Calculated properties

formula & symmetry & case & functional & remark & calculated band gap [eV] & experiment \\
\hline
S5Ta2 & No. 59 & (010)-oriented surface, 14.6 Å thick film & PW91 & - & 0.00 & - \\
antifluorite rubidium selenide & No. 225 & (110)-oriented surface, 17.2 Å thick film & PBE0@PBE & - & 3.10 & - \\
rhombohedral aluminium fluoride & - & - & PBEsol & - & 7.50 & band gap = 11.0 eV (approximate value) \\
Al3GaSc2 & No. 166 & - & PBE & - & 0.00 & - \\
strontium disilicide & - & (001)-cut slab, ~8 Å thick, outermost Si replaced by Pb & HSE06 & - & 0.00 & - \\
In3TeSeS & Cm & sheet, 2 layers & r2SCAN+D3(BJ)-ATM & - & 1.31 & - \\
zinc-blende GeSi & - & (110)-oriented surface, 3.9-Å-thick slab passivated with hydrogen & WC & - & 2.13 & Si0.5Ge0.5 (alloy, amorphous): optical gap = 1.43 eV (film, hydrogenated a-Si,Ge:H, about 50 at.% Ge, magnetron sputtered, Tauc plot) \\
AlAs2In3P2 & No. 6 & - & GW (G0W0@PBE) & - & 0.98 & - \\
Zn2PBr & R3m & sheet, 1 layer & r2SCAN & - & 0.76 & - \\
O3SZr2 & No. 31 & - & r2SCAN & - & 1.47 & - \\
Ag2GaInSe4 & No. 82 & - & revPBE+D3(BJ) & - & 0.31 & AgGa0.5In0.5Se2 (alloy, I-42d): band gap = 1.4 eV (optical transmission edge) \\
TaW & No. 65 & (100)-oriented surface, 6.4 Å thick film & PBE & - & 0.00 & - \\
diamond cubic silicon & No. 227 & - & PBE & - & 0.76 & band gap = 1.11 eV (300 K) \\
Ga2SSe & No. 31 & - & HSE06@PBE & - & 2.08 & - \\
rubidium hexafluorostannate & No. 164 & (11-20)-oriented surface, 9.3 Å thick film & HSE06 & - & 7.09 & - \\
CdFe2O24P6Sb2 & No. 148 & - & PBE & doubtful & 1.29 & - \\